Computed values

We ran LDA+U on CoNiF4 in Cmmm, No. 65 (biaxial ε∥ = +3.6%, (001) plane) (remark: doubtful: the cell isn't fully relaxed) and found that its magnetic moment is 0.17 μB/atom.
When CoPdNiSi6 in Imm2, No. 44 ([010] axis strained uniaxially by +1.6%) is calculated with r²SCAN, the maximum distance from Ni to its first-shell neighbors is 2.357 Å and the avg. transverse strain εT is -0.633 %.
We ran GGA-PBE on RuAsBr in P-6m2, No. 187 (constrained to the MoAsBr lattice) and found that its magnetic moment is 0.00 μB/atom.
When TaMo7 in P2/m, No. 10 is calculated with GGA-PBE, the volume per atom is 16.0 Å^3/atom.
When SnGe3O8 in C2/m, No. 12 is calculated with r²SCAN, the computed band gap Eg is 2.23 eV.
We ran r²SCAN on InScAl2N4 in P3m1, No. 156 and found that its direction-averaged hole mass mh (harmonic mean) is 0.768 m_e.
We ran GGA-PBEsol on GaAl3N4 in Pm, No. 6 and found that its lattice parameter a is 5.043 Å, its unit cell dimension b is 3.130 Å, its lattice parameter c is 5.417 Å, its density is 4.014 g/cm^3, its mean distance to the closest neighbouring atom is 1.897 Å and its lattice parameter β (conventional cell) is 90.03 °.
We ran GGA-PBE on FeSi-type RuSi in P213 and found that its bulk modulus B0 is 202 GPa.
We ran GGA-PBE on chromium niobate in Cmmm, No. 65 (alternating spin-up and spin-down (010) planes) and found that its electronic DOS in a window of about ±0.4 eV centered on the Fermi energy is 0.170 states/eV per atom, its largest local spin magnetic moment μ_spin is 2.326 μ_B and its energy relative to the FM-initialized state is 1.54 meV per Cr atom.
We ran GGA-PBEsol on ZrHf3O8 in P2/m, No. 10 and found that its average nearest-neighbor distance at the 6-coordinate Hf site is 2.078 Å.
When Ba2InSbSe5 in Cmc21 is calculated with DFT-LDA, the computed lowest direct band-gap energy E_dir is 1.138 eV.
When cubic barium titanate in Pm-3m, No. 221 ([110] axis strained uniaxially by +1%) is calculated with PW91+U, the computed lowest direct band-gap energy E_dir is 2.126 eV. Measurements on unstrained BaTiO3 (Pm-3m) find a band gap of 3.41 eV (thermal gap from high-temperature equilibrium conductivity (above 600 C), conductivity minimum vs PO2).
When Ga2AlN3 in P3m1, No. 156 (biaxial ε∥ = +1%, (0001) plane) is calculated with GGA-PBEsol, the volume per atom is 11.2 Å^3/atom.
When Ce2HfO6 in Immm, No. 71 is calculated with GGA-PBEsol, the direction-averaged hole mass mh (harmonic mean) is 1.499 m_e and the energy relative to the P-3m1 phase is 8.46 meV atom⁻¹.
When Mg3Au3GaSb in R3m, No. 160 (constrained to the Ag3Au3GaSb lattice) is calculated with GGA-PBE, the electronic DOS in a window of about ±0.2 eV centered on the Fermi energy is 0.309 states/eV per atom.
We ran PET-OMat-S (machine-learned potential) on Ti2ZrNbGe2Si6 in C222, No. 21 (biaxial ε∥ = +0.8%, (010) plane) and found that its volume per atom is 15.7 Å^3/atom.
We ran rev-vdW-DF2 on tantalum arsenide in I41md, No. 109 and found that its volume per atom is 17.6 Å^3/atom.
We ran GGA-PBE on α-InI3O9 and found that its density is 4.789 g/cm^3, its mean distance to the closest neighbouring atom is 1.895 Å, its lattice parameter a is 9.711 Å, its lattice parameter c is 5.430 Å and its average nearest-neighbor distance at the 6-coordinate In site is 2.183 Å. Experimentally, it has a = 9.541, c = 5.266 Å (293 K, diffraction).
We ran GGA-PBE on a 2D form of iron telluride and found that its WF is 4.27 eV.
We ran rVV10 on a 2D form of HfVSe2Te2 (constrained to the HfTaSe2Te2 lattice) (remark: doubtful) and found that its WF is 4.93 eV.
We ran LAK on MoW3 in Fm-3m, No. 225 (constrained to the TaW3 lattice) (remark: doubtful: the k-mesh, or the interpolation on it, may be too coarse) and found that its Fermi-level density of states is 0.451 states/eV per atom and its average electron speed at the Fermi level is 5.424 10⁵ m/s.
When Ge3Si3N8 in R3, No. 146 (biaxial ε∥ = +1%, (0001) plane) is calculated with GGA-PBE, the (0001) out-of-plane strain is -0.454 %.
When W in Im-3m is calculated with GGA-PBEsol, the lattice parameter a is 3.156 Å, the density is 19.41 g/cm^3 and the mean distance to the closest neighbouring atom is 2.734 Å. In the lab, W (Im-3m) shows a = 3.16 Å (bcc, 298 K) and a density of 19.1 g/cm³ (288 to 293 K).
We ran PET-OMat-S (machine-learned potential) on CeLaFe2Ge2 in P4mm, No. 99 and found that its bulk modulus B0 is 62 GPa.